We ran MS1 on Hf2 N4 Ti1 Zr1 [Pmmm, no. 47] and found that its volume per atom is 11.2 A^3/atom.

We ran r²SCAN on Ge5 Se7 Sn2 [R3̄m, no. 166] (-1.5% biaxial strain in the (0001) plane) and found that its volume per atom is 23.1 A^3/atom.

When Ti4NiAg [P4/mmm] is calculated with r2SCAN+rVV10, the volume per atom is 15.6 A^3/atom.

When Co4 Fe3 Pd1 [Pm, no. 6] is calculated with PET-OMat-S (machine-learned potential), the volume per atom is 11.9 A^3/atom.

We ran r²SCAN on Pb3Be2S5 [I4/mmm] and found that its volume per atom is 22.8 A^3/atom.

When Ag1 Co2 Ni1 Rh2 [Amm2, no. 38] is calculated with SevenNet-0 (machine-learned potential), the volume per atom is 13.4 A^3/atom.

We ran PET-MAD-S 1.6 (machine-learned potential) on Ga4 Sb2 Sn1 Te1 [Cm, no. 8] and found that its volume per atom is 29.8 A^3/atom.

When Ce2 Hf1 O6 [P3̄m1, no. 164] is calculated with LAK, the volume per atom is 12.8 A^3/atom.

We ran WC on L12 titanium trialuminide (+0.75% biaxial strain in the (001) plane) and found that its volume per atom is 15.5 A^3/atom.

When Al3 Hf3 Pd1 Rh2 [P6̄2m, no. 189] (-3% biaxial strain in the (0001) plane) is calculated with PBEsol, the volume per atom is 16.4 A^3/atom.

When Co2 Cu1 Hf3 [P3̄m1, no. 164] is calculated with PET-OMat-S (machine-learned potential), the volume per atom is 16.0 A^3/atom.

We ran SevenNet-l3i5 (machine-learned potential) on F6 Re1 Sr1 [R3̄, no. 148] and found that its volume per atom is 20.4 A^3/atom.

We ran r²SCAN on Sr2CrNbO6 [Fm-3m] (spins alternating (001) planes) and found that its volume per atom is 12.3 A^3/atom.

We ran HSE06 on Al1 Co7 Ru1 Ta3 [P3m1, no. 156] and found that its volume per atom is 13.5 A^3/atom.

When unstrained MgTiO3 (R-3) is measured, the volume is 10.25 Å³/atom (diffraction). When geikielite (magnesium titanate) [R3̄, no. 148] (-1.5% uniaxial strain along [0001]) is calculated with PBEsol, the volume per atom is 10.1 A^3/atom.

When CoNi3Al2 [Pmmm] (spins parallel) is calculated with AM05, the volume per atom is 11.3 A^3/atom.

When Al8 Fe4 La1 [I4/mmm, no. 139] (spins ferromagnetic) is calculated with PBEsol, the volume per atom is 14.8 A^3/atom.

We ran PBEsol on Au2 Ni7 [P6̄2m, no. 189] and found that its volume per atom is 12.2 A^3/atom.

We ran PBEsol on CoPdNi [Imm2] (+1.6% biaxial strain in the (001) plane) and found that its volume per atom is 12.1 A^3/atom.

We ran PBEsol on Au1 Ca1 Zn3 [I4mm, no. 107] and found that its volume per atom is 18.8 A^3/atom.

When Cd4 Hg1 Se2 Te3 [R3m, no. 160] (+2.4% uniaxial strain along [11-20]) is calculated with r²SCAN, the volume per atom is 33.0 A^3/atom.

When ordered GaSb₀.₅As₀.₅ [P1, no. 1] (Cm order with 58% unlike pairs) is calculated with PBEsol, the volume per atom is 25.5 A^3/atom.

We ran PBEsol on Hf6 Pt1 Sn1 [P3̄, no. 147] (+3% biaxial strain in the (0001) plane) and found that its volume per atom is 20.6 A^3/atom.

In the lab, PbTiO3 (P4mm) shows a volume of 12.66 Å³/atom (90 K, diffraction). When PbTiO₃ (lead titanate) [Amm2, no. 38] is calculated with AM05, the volume per atom is 12.4 A^3/atom.